First-principles data

Calculations on Hg3AsS4Cl (P63mc) with G0W0 with spin-orbit coupling yield a computed E_gap of 2.51 eV. Experiment gives Hg3AsS4Cl (P63mc) a band gap of 2.41 eV (optical absorption).

Calculations on Ga₆Sb₅Se₆ (P2, monoclinic) with r2SCAN+D4 yield a computed E_gap of 1.09 eV.

With HSE, we obtain for Cu₂NiAlS₄ (I-4, tetragonal) a computed E_gap of 0.16 eV.

Calculations on SiC₂ (P4₁2₁2, tetragonal) with HSE yield a computed E_gap of 3.17 eV.

Calculations on Al₂CTe (I-42d, tetragonal) with r2SCAN+rVV10 yield a computed E_gap of 1.04 eV.

With r2SCAN+rVV10, we obtain for In₄S₃ (Pnnm, orthorhombic) a computed E_gap of 0.75 eV.

With HSE, we obtain for Cu₂₃O₁₂ (P-3m1, trigonal) a computed E_gap of 0.00 eV.

Calculations on Ca₄Be₃(SeO₄)F₁₂ (P-4m2, tetragonal) with HSE yield a computed E_gap of 7.39 eV.

Calculations on BiAl₂SbO₆ (P4/m, tetragonal) with HSE yield a computed E_gap of 2.73 eV.

With r²SCAN, we obtain for V₅GaC₂ (Immm, orthorhombic) a computed E_gap of 0.00 eV.

With DD-RSH-CAM with spin-orbit coupling, we obtain for GaAl₃Te₅ (R32, rhombohedral) a computed E_gap of 1.62 eV.

Calculations on Pb₃HfO₈ (P-42₁m, tetragonal) with HSE yield a computed E_gap of 1.43 eV.

With HSE, we obtain for HfZr₂O₆ (Pca2₁, orthorhombic) a computed E_gap of 5.54 eV.

With HSE, we obtain for NaBa₂AlO₄ (P2₁3, cubic) a computed E_gap of 4.68 eV.

With HSE, we obtain for Sr₈Zn₁₅PdO₂₄ (Pmm2, orthorhombic) (treated as non-magnetic) a computed E_gap of 2.55 eV.

With HSE, we obtain for In₂TiO₅ (Pnma, orthorhombic) a computed E_gap of 3.69 eV.

With HSE06+D3, we obtain for GeAsS3Cl (C2/m) a computed E_gap of 2.90 eV.

Calculations on RbKLa₂S₄ (Pnma, orthorhombic) with G0W0 with spin-orbit coupling yield a computed E_gap of 4.11 eV.

With HSE, we obtain for MgZn₃TeS₃ (P3m1, trigonal) a computed E_gap of 1.50 eV.

Calculations on Ce₂ThCmO₈ (P4/mmm, tetragonal) with HSE yield a computed E_gap of 1.59 eV.

Calculations on tetragonal Na₃PO₄ with r²SCAN yield a computed E_gap of 5.08 eV.

Calculations on Ra₃Ge₂Si₂Se (I4cm, tetragonal) with HSE yield a computed E_gap of 1.26 eV.

With DD-r2SCANH with spin-orbit coupling, we obtain for KGaO₂ (Pbca, orthorhombic) a computed E_gap of 6.87 eV.

With HSE, we obtain for UOs2SiC (Cmcm) a computed E_gap of 0.00 eV.